Calculated properties

crystal; space group; case; measured; method; remark; result
rhombohedral Li2TaNbO6 (lithium tantalum niobium oxide); R3, rhombohedral; W substituting for Ta, 1 out of 4; -; DFT-PBE; doubtful: it includes the strain energy of another functional's geometry; substitution energy E_sub 3.15 eV
orthorhombic ordered W0.5Mo0.5; Cmmm, orthorhombic; -; -; PET-MAD-S 1.6 (machine-learned potential); -; E_form 0.00 eV per atom
γ-NaAlO2; -; -; -; DFT-PBE; -; mean atomic volume 12.9 Å³ per atom
cubic BaTaO3 (barium tantalum oxide); Pm-3m, cubic; -; -; DFT-PBEsol; -; mean atomic volume 13.6 Å³ per atom
SiGe; R-3m; -; Si0.5Ge0.5 (alloy, amorphous): optical gap = 1.43 eV (film, hydrogenated a-Si,Ge:H, about 50 at.% Ge, magnetron sputtered, Tauc plot); HSE06@PBE; -; calculated band gap 0.95 eV
In7GaSe8; Pm; -; -; r²SCAN+rVV10; -; "calculated widest band gap in the vicinity of the Fermi level 0.747 eV; calculated HOMO-LUMO gap 0.747 eV"
tetragonal intermetallic NaBi; P4/mmm, tetragonal; (110) facet, t_film = 19.2 Å; -; DFT-r2SCAN; doubtful; specific surface energy 0.29 J/m2
orthorhombic ordered Hf0.25Ti0.75Si2; C222, orthorhombic; neutral Ti-site vacancy (site 2 of 2), 36-site supercell, all Δμ = 0 relative to the elemental phases; -; DFT-PBEsol; -; ΔEf 4.14 eV
hexagonal NbMoS4 (niobium molybdenum sulfide); P-6m2, hexagonal; Sb substituting for Nb, biaxial ε∥ = +3% on (0001), doping level 1/4; -; PBE+D3(BJ); -; density of states within about 0.4 eV of the Fermi energy 0.237 states/eV per atom
monoclinic ordered Si1.5Ge1.5N4; Pm, monoclinic; -; -; PET-OMat-S (machine-learned potential); -; energy relative to the composition-weighted average of Si3N4 and Ge3N4 in their P63/m forms 14.31 meV per atom
rhombohedral AlGaO3 (aluminum gallium oxide); R3c, rhombohedral; (11-20) facet, t_film = 9.8 Å; AlGaO3 (alloy, R-3c): band gap = 6.45 eV (film, XPS energy-loss onset); WC; -; calculated minimum vertical band gap 2.279 eV
monoclinic Y2Sc3AlN6 (yttrium scandium aluminum nitride); C2/m, monoclinic; neutral interstitial N, 36-site supercell, all Δμ = 0 relative to the elemental phases; -; DFT-r2SCAN; doubtful: it includes the strain energy of another functional's geometry; ΔEf 1.99 eV
tetragonal LiOH; P4/nmm, tetragonal; 2D slab, 1-layer-thick film; -; r²SCAN+D3(BJ); -; "vertical distance between the top and bottom atoms 3.602 Å; unit-cell edge length a 3.509 Å"
CsCl-type CoGa; -; (110) facet, t_film = 10.2 Å; -; DFT-PBE; -; WF 4.82 eV
hexagonal TiMo3N4 (titanium molybdenum nitride); P-6m2, hexagonal; neutral N-site vacancy (next to 3 Mo and 3 Ti), calculated in a cell of 32 atoms; -; rSCAN; -; density of states within about 0.4 eV of the Fermi energy 0.450 states/eV per atom
orthorhombic ordered GaP0.5As0.5; Pmn21, orthorhombic; (100) facet, t_film = 3.9 Å; -; DFT-PBE; -; specific surface energy 0.50 J/m2
AgAl; R-3m; In substituting for Ag, 1 in 16; -; DFT (LDA); doubtful: it includes the strain energy of another functional's geometry; substitution energy E_sub 0.55 eV
SnS2 (tin sulfide); -; neutral antisite Sn on the S sublattice in a sheet, calculated in a cell of 36 atoms; -; DFT-HSE06; doubtful; electron affinity χ 5.16 eV
trigonal intermetallic PtCu5; P-3m1, trigonal; (10-10) facet, t_film = 6.8 Å; -; DFT-PBE; -; calculated band gap 0.00 eV
rhombohedral AgSnSe2 (silver tin selenide); R-3m, rhombohedral; -; -; DFT-r2SCAN; -; density of states within about 0.4 eV of the Fermi energy 0.256 states/eV per atom
Al; -; (001) facet, t_film = 8.0 Å; -; r²SCAN+D4; doubtful; density of states within about 0.2 eV of the Fermi energy 0.419 states/eV per atom
tetragonal SrBaTi2O6 (strontium barium titanium oxide); P4/mmm, tetragonal; -; Ba0.5Sr0.5TiO3 (alloy, Pm-3m): optical gap = 3.96 eV (film); DFT-PBEsol; -; calculated band gap 1.83 eV
rhombohedral intermetallic In5Sn; R32, rhombohedral; neutral antisite Sn on the In sublattice (next to 10 In and 2 Sn), +2% biaxial (0001) strain, 24-atom supercell, Sn-rich conditions; -; optB88-vdW; doubtful: it includes the strain energy of another functional's geometry; ΔEf 0.12 eV
3R-MoSSe; R3m, rhombohedral; 2D slab, layer count 4; MoSSe (P3m1): optical gap = 1.68 eV (film, 1 layer, photoluminescence); r²SCAN+rVV10; -; calculated band gap 0.00 eV
ZrS (zirconium sulfide); -; thin (110)-oriented layer, ~8 Å thick, outermost S replaced by O; -; DFT-PBE; -; "mean nearest-neighbour distance 2.154 Å; vertical distance between the top and bottom atoms 4.844 Å; shortest interatomic distance between a substituted site and the remainder of the film 2.021 Å"
rhombohedral SnGe4STe4; R3m, rhombohedral; (11-20) facet, t_film = 6.3 Å; -; DFT-HSE06; -; ionization potential 4.92 eV
rhombohedral ordered PbS0.8Se0.2; R-3m, rhombohedral; (11-20) facet, t_film = 4.2 Å; -; DFT (LDA); doubtful: it includes the strain energy of another functional's geometry; specific surface energy 0.43 J/m2
trigonal Ti4S4Te3Se; P3m1, trigonal; -; -; PBE+D3(BJ); -; E_form -1.14 eV per atom
tetragonal CrNbO4 (chromium niobium oxide); I-4m2, tetragonal; (100) facet, t_film = 7.7 Å; -; DFT-r2SCAN; -; electron affinity χ 4.33 eV
trirutile-type MgTa2O6; -; neutral Mg-site vacancy, calculated in a cell of 36 atoms; -; DFT-PBEsol; doubtful: the moment doesn't fit the electron count, so bands are partly filled on this k-mesh; "net spin magnetic moment per cell 0.628 μ_B; highest spin moment of any atom 0.035 μ_B"
rhombohedral Mg2AsCl; R3m, rhombohedral; (11-20) facet, t_film = 10.9 Å; -; DFT-PBE; -; ionization potential 4.51 eV
L12 PtAu3; Pm-3m; -; -; SevenNet-l3i5 (machine-learned potential); -; Debye temperature derived from elastic moduli 161.7 K